Crystal & Space group & Case & Functional & Remark & top zone-centre optical mode [cm-1] & experiment \\
\hline
orthorhombic MgHgBeS3 & Imm2 & (001) in-plane biaxial strain of -4.5% & HSE & without LO-TO splitting & 581 & - \\
Nb2H & C2/m & - & HSE & without LO-TO splitting & 1899 & - \\
rhombohedral SrAgCu2 & R-3m & - & MACE-MPA-0 (machine-learned potential) & without LO-TO splitting & 184 & - \\
orthorhombic Nb5Pt & Cmmm & - & PET-OMat-S (machine-learned potential) & without LO-TO splitting & 232 & - \\
rhombohedral Y2CrN & R-3m & (0001) in-plane biaxial strain of +1.5% & SevenNet-l3i5 (machine-learned potential) & without LO-TO splitting & 251 & - \\
rhombohedral Sb2ScAlO6 & R3m & - & GGA-PBEsol & without LO-TO splitting & 745 & - \\
hexagonal LaCu2Ga3 & P6/mmm & (10-10) in-plane biaxial strain of +0.8% & r²SCAN & without LO-TO splitting & 241 & - \\
cubic Ca6InGaO2 & Fm-3m & - & HSE & without LO-TO splitting & 333 & - \\
trigonal Co2In2Ge & P-3m1 & - & r²SCAN & without LO-TO splitting & 233 & - \\
tetragonal Cu3WAs2 & P-4m2 & - & PET-OMat-S (machine-learned potential) & without LO-TO splitting & 244 & - \\
hexagonal LaZnAs & P63/mmc & - & optB88-vdW & doubtful: the pseudopotential, basis or grid may have caused an error; without LO-TO splitting & 247 & - \\
rhombohedral In7PAs6 & R3m & at 2 gigapascals & GGA-PBEsol & without LO-TO splitting & 321 & - \\
LiIrO2 & R-3m & - & HSE & without LO-TO splitting & 540 & - \\
hexagonal SrO (strontium oxide) & P63/mmc & B4-type starting model & PET-OMAD-S (machine-learned potential) & without LO-TO splitting & 315 & SrO (Fm-3m): highest zone-centre phonon 224.2 cm⁻¹ (TO mode) \\
monoclinic Mg2C3 (magnesium sesquicarbide) & C2/m & - & HSE & without LO-TO splitting & 1745 & - \\
trigonal InGeS3 & P-31m & - & HSE06+D3(BJ) & without LO-TO splitting & 408 & - \\
monoclinic InAl3AsSb3 & Cm & (001) in-plane biaxial strain of +3% & SevenNet-0 (machine-learned potential) & without LO-TO splitting & 280 & - \\
orthorhombic La2In2O2Se3S & Pmc21 & - & HSE & without LO-TO splitting & 564 & - \\
LiKSSe4 & I-4 & - & GGA-PBEsol & without LO-TO splitting & 463 & - \\
monoclinic Mg5S3Se2 & Cm & +2.4% equibiaxial strain in (001), other strain components zero & r²SCAN & without LO-TO splitting & 346 & - \\
LiZrSe2 & P-3m1 & +1.5% uniaxial strain along [0001], other dimensions held & MACE-MPA-0 (machine-learned potential) & without LO-TO splitting & 288 & - \\
rhombohedral SrPtCuZn & R3m & +0.8% [1-100] uniaxial strain & r²SCAN & without LO-TO splitting & 222 & - \\
orthorhombic In4AlN5 & Imm2 & +2.4% strain along [010], no Poisson relaxation & SevenNet-l3i5 (machine-learned potential) & without LO-TO splitting & 632 & - \\
GaN (gallium nitride) & - & +3% equibiaxial strain in (11-20), other strain components zero & r²SCAN & without LO-TO splitting & 639 & unstrained GaN (P63mc): highest zone-centre phonon 692 cm⁻¹ (300 K, inelastic x-ray scattering) \\